Task: estimate the r2SCAN+U result for Zn3V2O8 (space group P4332).
Answer: volume per atom 11.1 Å³/atom

Task: estimate the r2SCAN+rVV10 result for WSeS (space group P-3m1, trigonal).
Answer: volume per atom 19.4 Å³/atom

Q: What does r2SCAN give for Al₅Co₄Mn (space group P4/mmm, tetragonal)?
A: The volume per atom is 11.8 Å³/atom.

Q: What does r2SCAN give for WSnBa₂O₆ (space group P2₁/c, monoclinic)?
A: The volume per atom is 16.2 Å³/atom.

Q: What does r2SCAN+U give for Ca2CuMoO6 (space group P21/c)?
A: The volume per atom is 11.5 Å³/atom.

Q: What does r2SCAN give for Hf₅ZnCs₂N₈ (space group P2/m, monoclinic)?
A: The volume per atom is 14.2 Å³/atom.

Q: What does r2SCAN+rVV10 give for SnNi₂Mg₃ (space group Fd-3m, cubic)?
A: The volume per atom is 16.8 Å³/atom.

Task: estimate the r2SCAN result for Zn₂Pt₂NiSr₅ (space group Cmcm, orthorhombic).
Answer: volume per atom 28.1 Å³/atom

Q: What does r2SCAN give for AcSBr (space group R-3m)?
A: The volume per atom is 32.3 Å³/atom.

Q: What does r2SCAN give for Zr₂Hf₄RbN₇ (space group R-3m, rhombohedral)?
A: The volume per atom is 12.9 Å³/atom.

Task: estimate the r2SCAN+rVV10 result for Sn₂Os₈Ta₃Sc₃ (space group Pm-3m, cubic).
Answer: volume per atom 16.0 Å³/atom

Task: estimate the r2SCAN result for LaSiO₃F (space group P-62c, hexagonal).
Answer: volume per atom 13.2 Å³/atom
When LaSiO3F (P-62c) is measured, the volume is 13.15 Å³/atom (diffraction).

Q: What does r2SCANh give for Al₄InN₅ (space group I-4, tetragonal)?
A: The volume per atom is 11.2 Å³/atom.

Task: estimate the r2SCAN result for GaCo₄Ge₃ (space group R3, rhombohedral).
Answer: volume per atom 12.2 Å³/atom

Task: estimate the r2SCAN result for CaMnB2O6 (space group C2/c).
Answer: volume per atom 8.7 Å³/atom

Task: estimate the r2SCAN result for Zr₂KN₃ (space group R3m, rhombohedral).
Answer: volume per atom 14.2 Å³/atom